First-principles data

According to TM, HgCd₅STe₅ (P3m1) (remark: doubtful: the gap is so narrow that the bands may be inverted) has a CBM effective mass of 0.05 m0.
At the PBEsol level, Al₃PAsSb (C222) (under uniaxial strain of -1% in the [010] direction) (remark: without LO-TO splitting) shows a highest phonon wavenumber at q = 0 (without LO–TO splitting) of 396 1/cm.
At the r²SCAN+SOC level, In2Al5N4As3 (R3m) shows a heat of formation of -0.67 eV per atom.
At the PET-OMat-S (machine-learned potential) level, SrCuBi (P-6m2) shows a minimum optical phonon frequency ω_min at the Γ point (imaginary modes negative) of 54.78 1/cm.
At the vdW-DF3-opt2 level, Mg2Cd2ZnSe5 (Imm2) shows a volume of 26.6 A^3/atom.
At the HSE06 level, ordered Hf₀.₅Zr₀.₅V₅ (C2/m) shows a density of states N(E) averaged over approximately EF ± 0.4 eV of 1.117 states/eV per atom.
At the r2SCAN level, Cd4SSe3 (Pmmm) (on the lattice of Sn4SSe3) (remark: doubtful: the gap is so narrow that the bands may be crossed or inverted) shows a computed lowest direct bandgap of 0.175 eV.
According to MS1, potassium magnesium vanadate (KMgVO₄) (Cmcm) has a volume of 13.7 A^3/atom.
According to SOGGA, In₂Pt₂LaB (P4/mmm) has a volume of 19.0 A^3/atom.
At the r2SCAN level, PdTeSe (Pmn2₁) shows a computed electronic band gap of 0.00 eV.
At the HSE06 level, Sn₂Rh₂Sr (I4/mmm) (in the unit cell of SrAg₂Sn₂) shows a density of states N(E) averaged over approximately EF ± 0.2 eV of 0.544 states/eV per atom.
At the DD-PBE0 level, ordered MgS₀.₆Se₀.₄ (Cm) (under biaxial strain of -1.2% in the (001) plane) shows a computed electronic band gap of 4.53 eV.
According to HSE06, CuAgSrGe₂ (I4̄m2) has a minimum optical phonon frequency ω_min at the Γ point (imaginary modes negative) of 61.52 1/cm.
According to r2SCAN, PdBaAs (P6̄m2) has a unit-cell parameter a of 4.356 Å, a lattice constant c of 4.786 Å, a ρ_calc of 6.728 g/cc and an avg. NN distance rNN of 2.834 Å.
At the PBEsol level, Hf₄Zr₄SiGe₃ (I4mm) shows a minimum optical phonon frequency ω_min at the Γ point (imaginary modes negative) of 58.23 1/cm.
According to LDA, Pt₂YMg (Fm3̄m) (remark: without LO-TO splitting) has a highest phonon wavenumber at q = 0 (without LO–TO splitting) of 250 1/cm.
According to LDA, Al₂LuN₃ (Imm2) has a heat of formation of -1.62 eV per atom.
According to HSE06, NbCrSr₂O₆ (C2/m) (under uniaxial strain of +1% in the [010] direction) (remark: not the ground state) has a unit-cell parameter a of 9.608 Å, a lattice constant b of 5.614 Å, a lattice constant c of 5.558 Å, a ρ_calc of 5.651 g/cc, an avg. NN distance rNN of 2.096 Å and a shortest Sr–X distance (X in the first shell) of 2.596 Å.
At the r2SCAN level, Cu₄AuZr (F4̄3m) shows a volume of 13.8 A^3/atom.
According to r2SCAN, smithsonite (ZnCO3) (R-3c) (-1% biaxial strain in the (11-20) plane) has an E_strained − E_unstrained of 1.345 meV atom⁻¹ and a mean in-plane stress σ∥ (positive = tensile) of -2.342 GPa.
According to HISS+SOC, Au₃Ru (Pm3̄m) (remark: doubtful) has a density of states N(E) averaged over approximately EF ± 0.2 eV of 0.914 states/eV per atom.
According to AM05, Pt₃RhCa₂ (R3̄m) has a density of states N(E) averaged over approximately EF ± 0.2 eV of 0.405 states/eV per atom.
At the HSE06 level, Cu4SiGeS4Te2 (Cm) shows a computed electronic band gap of 1.14 eV.
According to DD-r²SCANH, wurtzite BeO (P63mc) has a computed electronic band gap of 11.51 eV. In the lab, it shows a band gap of 10.6 eV (wurtzite).
At the PBEsol level, CuLiBa₂ (P4/mmm) shows a density of states N(E) averaged over approximately EF ± 0.2 eV of 0.942 states/eV per atom, a Voigt–Reuss–Hill shear modulus of 9.22 GPa, an E_Hill of 23.15 GPa, an elastic stiffness coefficient c11 of 32.35 GPa, an elastic stiffness coefficient c12 of 9.16 GPa and an elastic stiffness coefficient c13 of 11.28 GPa.
At the HSE06+D3 level, nitrogen (N) (C222₁) (at 1 gigapascals) (remark: without LO-TO splitting) shows a highest phonon wavenumber at q = 0 (without LO–TO splitting) of 2557 1/cm. Experimentally, N2 (Pa-3) at ambient pressure has a highest zone-centre phonon of 2328 cm⁻¹ (Raman).
According to HSE06+D3, alpha-CF4 (C2/c) (at 4 GPa) has a minimum optical phonon frequency ω_min at the Γ point (imaginary modes negative) of 69.01 1/cm.
At the Tersoff (force field) level, ordered Ge₀.₂₅Si₀.₇₅ (R3̄) (under uniaxial strain of -0.5% in the [0001] direction) shows an E_strained − E_unstrained of 0.162 meV atom⁻¹ and a longitudinal stress in uniaxial tension (+) or compression (−) of -0.550 GPa.
At the LDA level, ordered MgBr₀.₅I₁.₅ (Pm) (uniaxial strain ∥ [010]: +3%, transverse dimensions constant) (remark: without LO-TO splitting) shows a highest phonon wavenumber at q = 0 (without LO–TO splitting) of 270 1/cm.
At the SCAN level, YZnMgSi₂ (Pmmm) (remark: doubtful: the cell and its end members may not have kept one structure) shows a Mg₂YSi₂–Zn₂YSi₂ mixing energy (P4/mmm endmembers as reference) of -23.53 meV atom⁻¹.
At the LDA level, HgCdSSe (P3m1) (remark: without LO-TO splitting) shows a highest phonon wavenumber at q = 0 (without LO–TO splitting) of 290 1/cm.
According to MACE-MPA-0 (machine-learned potential), W₅V₃ (P4/mmm) has a volume of 15.1 A^3/atom.